| Crystal | Space group | Method | Mobility of electrons at 300 K [cm²/(V s)] | Mobility of holes at 300 K [cm²/(V s)] | expt. |
|---|---|---|---|---|---|
| zinc blende gallium phosphide | F4̄3m, #216 | AMSET in r2SCAN | 364 | 203 | electron mobility 190 cm²/(V s) (zinc blende, 300 K), hole mobility 150 cm²/(V s) (300 K, handbook's upper value for pure samples) |